According to DFT (PBE), rhombohedral Cr2CN (space group R-3m) (spins ferromagnetic) has a volume of 8.7 Å3/atom.
According to DFT (PBEsol), monoclinic BiSbS3 (space group C2) (remark: doubtful: it relaxed to a cell whose proportions differ from the given one's by over 8%) has a volume of 24.3 Å3/atom.
At the MACE-MPA-0 (machine-learned potential) level, TaNb2N3 (space group P-6m2) (-1% uniaxial strain along [11-20]) shows a volume of 10.9 Å3/atom.
According to DFT (LDA), antiperovskite Ca3NBi has a volume of 22.1 Å3/atom. In the lab, it shows a volume of 23.36 Å³/atom (diffraction).
At the DFT (PBEsol) level, rhombohedral Al2NP (space group R3m) (Pm order with 50% unlike pairs) shows a volume of 15.0 Å3/atom.
At the PET-MAD-S 1.6 (machine-learned potential) level, monoclinic Ag2CuAl (space group Cm) (Cm order with 50% unlike pairs) shows a volume of 15.2 Å3/atom.
According to MACE-MPA-0 (machine-learned potential), AlSc3O6 (space group Cm) has a volume of 11.5 Å3/atom.
At the DFT (PBEsol) level, cubic Cu2CoGa (space group Fm-3m) shows a volume of 11.6 Å3/atom.
At the rev-vdW-DF2 level, MnSnO2Br2 (space group Pmm2) shows a volume of 20.1 Å3/atom.
According to PBE+D3(BJ), rhombohedral CuBiAsCl (space group R3m) has a volume of 26.6 Å3/atom.
According to r²SCAN+rVV10, CdI2-type palladium ditelluride has a volume of 24.6 Å3/atom. Experiment gives it a volume of 23.90 Å³/atom (113 K, diffraction).
At the Tersoff (force field) level, monoclinic Ge7Si9 (space group Pm) (-2.4% biaxial strain in the (010) plane) shows a volume of 20.4 Å3/atom.
According to rigid-ion Morse (force field), Ruddlesden-Popper Sr2ZrO4 (-3% biaxial strain in the (001) plane) has a volume of 15.1 Å3/atom.
According to rigid-ion Morse (force field), cubic BaSrTi2O6 (BST50) (space group Fm-3m) (+1.6% uniaxial strain along [001]) has a volume of 12.5 Å3/atom.
According to SevenNet-0+D3(BJ) (machine-learned potential), Al4PSb3 (space group P-4m2) has a volume of 26.4 Å3/atom.
According to DFT (LDA), ZrWC2 (space group Pmm2) has a volume of 11.5 Å3/atom.
According to ADP (force field), monoclinic ZrNb7 (space group P2/m) (-1.5% biaxial strain in the (100) plane) has a volume of 18.0 Å3/atom.
At the EAM (force field) level, rhombohedral CoNi2Cu2 (space group R3m) (-0.5% biaxial strain in the (0001) plane) shows a volume of 11.2 Å3/atom.
At the MACE-MPA-0 (machine-learned potential) level, rhombohedral VTaCSi (space group R3m) (+1.2% biaxial strain in the (0001) plane) shows a volume of 13.1 Å3/atom.
At the DFT (PBEsol) level, rhombohedral Hg (mercury) (space group R-3m) shows a volume of 24.5 Å3/atom. In experiments on Hg (P21/c), the volume is 45.13 Å³/atom (diffraction).
According to DFT (LDA), trigonal Mg4SeTe3 (space group P3m1) has a volume of 30.6 Å3/atom.
At the SevenNet-l3i5 (machine-learned potential) level, wurtzite-stannite Cu2MnGeS4 shows a volume of 19.3 Å3/atom.
According to DFT (PBE), TiNiAl2 (space group Pmc21) (+1% biaxial strain in the (100) plane) has a volume of 14.7 Å3/atom.
At the MACE-MPA-0 (machine-learned potential) level, InAl4AsSb4 (space group R3m) shows a volume of 29.6 Å3/atom.